First-principles data

Pd5PtAg2 (space group P2/m) was studied in EAM (force field), where its shear modulus (Hill average) equals 46.51 GPa, its Young's modulus (Hill average) equals 127.6 GPa, its highest zone-centre vibration of the computed cell equals 212.1 cm⁻¹, its energy of mixing from Pt3Ag and Pd3Ag in the R-3m structure equals -4.745 meV/atom, its Poisson's ratio (Hill average) equals 0.372 and its longitudinal speed of sound in a polycrystal equals 4.205 km/s.

Within MACE-MPA-0 (machine-learned potential), AlHg3La (space group No. 107) is found to have a shear modulus (Hill average) of 16.48 GPa, a Young's modulus (Hill average) of 45.37 GPa, an elastic constant C11 of 73.33 GPa, an elastic constant C12 of 49.98 GPa, an elastic constant C13 of 56.64 GPa and an elastic constant C33 of 79.49 GPa.

YPdAs (space group F-43m) was studied in PET-MAD-S 1.6+D3(BJ) (machine-learned potential), where its shear modulus (Hill average) equals 38.07 GPa, its Young's modulus (Hill average) equals 102.5 GPa, its elastic constant C11 equals 148.0 GPa, its elastic constant C12 equals 92.79 GPa, its elastic constant C44 equals 47.23 GPa and its Poisson's ratio (Hill average) equals 0.346.

Within Stillinger-Weber (force field), CdS4Te2Zn5 (space group No. 156) is found to have a shear modulus (Hill average) of 36.36 GPa, a Young's modulus (Hill average) of 96.83 GPa, an elastic constant C11 of 171.2 GPa, an elastic constant C12 of 82.25 GPa, an elastic constant C13 of 62.58 GPa and an elastic constant C33 of 123.6 GPa.

AsBiPSbY4 (space group No. 10) was studied in MACE-MPA-0 (machine-learned potential), where its shear modulus (Hill average) equals 39.44 GPa, its Young's modulus (Hill average) equals 98.60 GPa, its Poisson's ratio (Hill average) equals 0.250, its longitudinal speed of sound in a polycrystal equals 4.413 km/s, its transverse speed of sound in a polycrystal equals 2.548 km/s and its elastic Debye temperature equals 280.5 K.

Within SevenNet-l3i5 (machine-learned potential), AlCd2LiSe4 (space group No. 82) is found to have a shear modulus (Hill average) of 14.35 GPa, a Young's modulus (Hill average) of 38.13 GPa, an elastic constant C11 of 48.96 GPa, an elastic constant C12 of 32.14 GPa, an elastic constant C13 of 30.50 GPa and an elastic constant C33 of 49.39 GPa.

Br4KRb2Tl (space group No. 10) was studied in PBEsol, where its shear modulus (Hill average) equals 7.31 GPa, its Young's modulus (Hill average) equals 19.02 GPa, its Poisson's ratio (Hill average) equals 0.301, its longitudinal speed of sound in a polycrystal equals 2.517 km/s and its transverse speed of sound in a polycrystal equals 1.343 km/s.

Within PET-OMat-S (machine-learned potential), AgInMnTe3 (space group No. 1) is found to have a shear modulus (Hill average) of 11.32 GPa, a Young's modulus (Hill average) of 30.74 GPa, a Poisson's ratio (Hill average) of 0.357, a longitudinal speed of sound in a polycrystal of 3.070 km/s, a transverse speed of sound in a polycrystal of 1.447 km/s and an elastic Debye temperature of 149.9 K.

NbO6ScSr2 (space group No. 225) was studied in PBEsol, where its shear modulus (Hill average) equals 97.16 GPa, its Young's modulus (Hill average) equals 243.4 GPa, its elastic constant C11 equals 329.0 GPa, its elastic constant C12 equals 81.36 GPa and its elastic constant C44 equals 82.55 GPa.

AgAu2CuIn8 (space group No. 139) was studied in MACE-MPA-0 (machine-learned potential), where its shear modulus (Hill average) equals 16.38 GPa, its Young's modulus (Hill average) equals 44.41 GPa, its highest zone-centre vibration of the computed cell equals 135.5 cm⁻¹, its energy of mixing from AuCuIn4 and AuAgIn4 in the P4/mmm structure equals 1.065 meV/atom, its Poisson's ratio (Hill average) equals 0.356 and its longitudinal speed of sound in a polycrystal equals 2.943 km/s.

Within MACE-MPA-0 (machine-learned potential), YScO2H2 (space group P-4m2) is found to have a shear modulus (Hill average) of 78.97 GPa, a Young's modulus (Hill average) of 202.2 GPa, an elastic constant C11 of 259.6 GPa, an elastic constant C12 of 114.6 GPa, an elastic constant C13 of 88.82 GPa and an elastic constant C33 of 276.3 GPa.

NbNi2Si2 (space group I4/mmm) was studied in PET-OMat-S (machine-learned potential), where its shear modulus (Hill average) equals 76.70 GPa, its Young's modulus (Hill average) equals 202.8 GPa, its elastic constant C11 equals 254.7 GPa, its elastic constant C12 equals 150.6 GPa, its elastic constant C13 equals 154.4 GPa and its elastic constant C33 equals 282.8 GPa.

CuTa2 (space group No. 69) was studied in PET-OMat-S (machine-learned potential), where its shear modulus (Hill average) equals 60.13 GPa, its Young's modulus (Hill average) equals 161.5 GPa, its Poisson's ratio (Hill average) equals 0.343, its longitudinal speed of sound in a polycrystal equals 4.166 km/s, its transverse speed of sound in a polycrystal equals 2.037 km/s and its elastic Debye temperature equals 268.9 K.

AgF6Na (space group No. 148) was studied in PBEsol, where its shear modulus (Hill average) equals 6.78 GPa, its Young's modulus (Hill average) equals 16.86 GPa, its elastic constant C11 equals 17.69 GPa, its elastic constant C12 equals 2.58 GPa and its elastic constant C13 equals 10.16 GPa.

AsPdRu (space group No. 216) was studied in PET-OMat-S (machine-learned potential), where its shear modulus (Hill average) equals 72.83 GPa, its Young's modulus (Hill average) equals 191.6 GPa, its elastic constant C11 equals 313.9 GPa, its elastic constant C12 equals 103.0 GPa, its elastic constant C44 equals 56.65 GPa and its Poisson's ratio (Hill average) equals 0.316.

Within PET-OMAD-S (machine-learned potential), Sr2In3Sn (space group Cm) is found to have a shear modulus (Hill average) of 16.63 GPa, a Young's modulus (Hill average) of 43.23 GPa, a Poisson's ratio (Hill average) of 0.299, a longitudinal speed of sound in a polycrystal of 3.096 km/s, a transverse speed of sound in a polycrystal of 1.656 km/s and an elastic Debye temperature of 179.0 K.

Within MACE-MPA-0 (machine-learned potential), Ag2HgGeTe2S2 (space group C2) is found to have a shear modulus (Hill average) of 10.98 GPa, a Young's modulus (Hill average) of 29.96 GPa, a highest zone-centre vibration of the computed cell of 300.0 cm⁻¹, an energy of mixing from Ag2HgGeS4 and Ag2HgGeTe4 in the I-42m structure of 5.097 meV/atom, a Poisson's ratio (Hill average) of 0.365 and a longitudinal speed of sound in a polycrystal of 2.949 km/s.

ordered LiIn0.5Al0.5Se0.5S1.5 (space group No. 1) was studied in MACE-MPA-0 (machine-learned potential), where its shear modulus (Hill average) equals 20.07 GPa, its Young's modulus (Hill average) equals 51.42 GPa, its highest zone-centre vibration of the computed cell equals 403.9 cm⁻¹, its energy of mixing from Li2InAlSe4 and Li2InAlS4 in the I-4 structure equals 5.130 meV/atom, its Poisson's ratio (Hill average) equals 0.281 and its longitudinal speed of sound in a polycrystal equals 4.651 km/s.

Ga2SSe3Zn (space group No. 8) was studied in PET-OMat-S+D3(BJ) (machine-learned potential), where its shear modulus (Hill average) equals 27.96 GPa, its Young's modulus (Hill average) equals 69.77 GPa, its highest zone-centre vibration of the computed cell equals 317.4 cm⁻¹, its energy of mixing from ZnGa2Se4 and ZnGa2S4 in the I-42m structure equals 4.388 meV/atom, its Poisson's ratio (Hill average) equals 0.247 and its longitudinal speed of sound in a polycrystal equals 4.112 km/s.

Ga5InSb6 (space group No. 115) was studied in PBEsol, where its shear modulus (Hill average) equals 27.61 GPa, its Young's modulus (Hill average) equals 69.83 GPa, its elastic constant C11 equals 89.98 GPa, its elastic constant C12 equals 21.95 GPa, its elastic constant C13 equals 36.31 GPa and its elastic constant C33 equals 75.86 GPa.

Sc3AsS2Se4 (space group Cm) was studied in rVV10, where its shear modulus (Hill average) equals 24.92 GPa, its Young's modulus (Hill average) equals 61.94 GPa and its Poisson's ratio (Hill average) equals 0.243.

Within Stillinger-Weber (force field), SeTe5Zn6 (space group No. 25) is found to have a shear modulus (Hill average) of 23.57 GPa, a Young's modulus (Hill average) of 62.42 GPa, a Poisson's ratio (Hill average) of 0.324, a longitudinal speed of sound in a polycrystal of 4.019 km/s, a transverse speed of sound in a polycrystal of 2.051 km/s and an elastic Debye temperature of 227.0 K.

Within PBEsol, In4Ga3Sb2As5 (space group R3m) is found to have a shear modulus (Hill average) of 28.53 GPa, a Young's modulus (Hill average) of 73.07 GPa, an elastic constant C11 of 98.12 GPa, an elastic constant C12 of 37.14 GPa, an elastic constant C13 of 30.14 GPa and an elastic constant C33 of 108.0 GPa.

Within SevenNet-0 (machine-learned potential), AlN6Sc5 (space group No. 47) is found to have a shear modulus (Hill average) of 109.9 GPa, a Young's modulus (Hill average) of 279.0 GPa, a Poisson's ratio (Hill average) of 0.270, a longitudinal speed of sound in a polycrystal of 9.072 km/s, a transverse speed of sound in a polycrystal of 5.096 km/s and an elastic Debye temperature of 759.5 K.

Within PBEsol, ZnGa2O4 (zinc gallate) (space group No. 74) is found to have a shear modulus (Hill average) of 80.15 GPa, a Young's modulus (Hill average) of 211.4 GPa, a Poisson's ratio (Hill average) of 0.319, a longitudinal speed of sound in a polycrystal of 6.979 km/s, a transverse speed of sound in a polycrystal of 3.598 km/s and an elastic Debye temperature of 551.3 K. In experiments on ZnGa2O4 (Fd-3m), the Young's modulus is 227 GPa (polycrystal).

Within PET-OMat-S (machine-learned potential), GeHfTi (space group No. 46) is found to have a shear modulus (Hill average) of 85.71 GPa, a Young's modulus (Hill average) of 210.8 GPa, a highest zone-centre vibration of the computed cell of 287.4 cm⁻¹, an energy of mixing from Hf2Ge and Ti2Ge in the I4/mcm structure of 24.32 meV/atom, a Poisson's ratio (Hill average) of 0.230 and a longitudinal speed of sound in a polycrystal of 5.153 km/s.

Within PET-OMat-S (machine-learned potential), CuMnP2Sr (space group No. 119) (remark: not the ground state) is found to have a shear modulus (Hill average) of 31.66 GPa, a Young's modulus (Hill average) of 80.94 GPa, an elastic constant C11 of 124.9 GPa, an elastic constant C12 of 43.59 GPa, an elastic constant C13 of 40.84 GPa and an elastic constant C33 of 70.13 GPa.

I3KRb2 (space group No. 164) was studied in PET-MAD-S 1.6 (machine-learned potential), where its shear modulus (Hill average) equals 6.44 GPa, its Young's modulus (Hill average) equals 16.08 GPa, its elastic constant C11 equals 18.69 GPa, its elastic constant C12 equals 4.92 GPa, its elastic constant C13 equals 8.20 GPa and its elastic constant C33 equals 16.06 GPa.

Within SevenNet-l3i5 (machine-learned potential), ordered BaMg0.75Zn0.25Ge (space group No. 121) is found to have a shear modulus (Hill average) of 14.55 GPa, a Young's modulus (Hill average) of 36.59 GPa, a highest zone-centre vibration of the computed cell of 207.3 cm⁻¹, an energy of mixing from BaMgGe and BaZnGe in the P4/nmm structure of 6.761 meV/atom, a Poisson's ratio (Hill average) of 0.258 and a longitudinal speed of sound in a polycrystal of 3.106 km/s.

W2ZnS4 (space group Fd-3m) was studied in HSE06, where its shear modulus (Hill average) equals 35.42 GPa, its Young's modulus (Hill average) equals 97.10 GPa, its elastic constant C11 equals 177.1 GPa, its elastic constant C12 equals 99.06 GPa, its elastic constant C44 equals 33.20 GPa and its Poisson's ratio (Hill average) equals 0.371.

BN3Sr3 (space group No. 123) was studied in PBEsol, where its shear modulus (Hill average) equals 19.43 GPa, its Young's modulus (Hill average) equals 53.52 GPa, its elastic constant C11 equals 137.7 GPa, its elastic constant C12 equals 39.13 GPa and its elastic constant C13 equals 41.18 GPa.

MoTa2NbC4 (space group P4/mmm) was studied in SevenNet-l3i5 (machine-learned potential), where its shear modulus (Hill average) equals 137.0 GPa, its Young's modulus (Hill average) equals 359.3 GPa, its elastic constant C11 equals 499.5 GPa, its elastic constant C12 equals 297.4 GPa, its elastic constant C13 equals 151.3 GPa and its elastic constant C33 equals 660.4 GPa.